Calculated properties

Q: What does HSE06 give for BiN₉ [P1̄]?
A: The theoretical energy gap is 3.0 eV.

Task: estimate the HSE06 result for antiperovskite Sr3PbO [Pm-3m].
Answer: theoretical energy gap 0.1 eV

Q: What does HSE06 give for CsFO₇P₂Si [P2₁]?
A: The theoretical energy gap is 7.3 eV.

Task: estimate the HSE06 result for CaScSe₄Sr₂ [P2/m].
Answer: theoretical energy gap 0.0 eV

Task: estimate the HSE06 result for BaMg₂O₇Sn₂ [I4/mmm].
Answer: theoretical energy gap 3.2 eV

Task: estimate the r2SCAN result for V5Pt4Ga [P4/mmm].
Answer: theoretical energy gap 0.0 eV

Task: estimate the HSE06 result for K₃N₄O₁₂Rb [R32].
Answer: theoretical energy gap 5.1 eV

Q: What does r2SCAN+rVV10 give for NH₄Be(NH₃)F₃·NH₃ [P2₁2₁2₁]?
A: The theoretical energy gap is 5.7 eV.

Q: What does HSE06 give for Ra2LaPaO6 [Fm-3m]?
A: The theoretical energy gap is 4.9 eV.

Q: What does r2SCAN+rVV10 give for FrK2Br3 [P-3m1]?
A: The theoretical energy gap is 4.6 eV.

Q: What does HSE06 give for Br₆CoCs₂Pb [C2/m]?
A: The theoretical energy gap is 3.3 eV.

Q: What does HSE06 give for IrSbSe [P21/c]?
A: The theoretical energy gap is 0.9 eV.

Task: estimate the r2SCAN result for Al₄GaNi₅ [P4/mmm].
Answer: theoretical energy gap 0.0 eV

Q: What does r2SCAN give for O₄ScV [P2₁/c]?
A: The theoretical energy gap is 1.3 eV.
When O4ScV (I41/amd) is measured, the optical gap is 3.49 eV (77 K, lowest band of the luminescence excitation spectrum).

Q: What does HSE06 give for As₂CeLi₃ [P3̄m1]?
A: The theoretical energy gap is 0.9 eV.

Task: estimate the HSE06 result for SSr₂ [P4/nmm].
Answer: theoretical energy gap 0.0 eV

Task: estimate the HSE06 result for FrI₂Rb [R3̄m].
Answer: theoretical energy gap 4.7 eV

Q: What does HSE06 give for AsKO₉W₂ [P2₁2₁2₁]?
A: The theoretical energy gap is 3.5 eV.

Q: What does HSE06 give for Ba₅O₉Rh₂ [P321]?
A: The theoretical energy gap is 1.1 eV.

Q: What does HSE06 give for CeFe2GeN [Cmcm]?
A: The theoretical energy gap is 0.0 eV.

Q: What does HSE06 give for Li4Al3Si3O12Cl [P-43n]?
A: The theoretical energy gap is 6.9 eV.

Task: estimate the HSE06 result for CsTlGeSeS2 [C2/m].
Answer: theoretical energy gap 2.5 eV

Q: What does HSE06 give for BiCdK₂SbSr [Pmc2₁]?
A: The theoretical energy gap is 0.5 eV.

Q: What does HSE06 give for GeSi₇ [P4̄3m]?
A: The theoretical energy gap is 1.0 eV.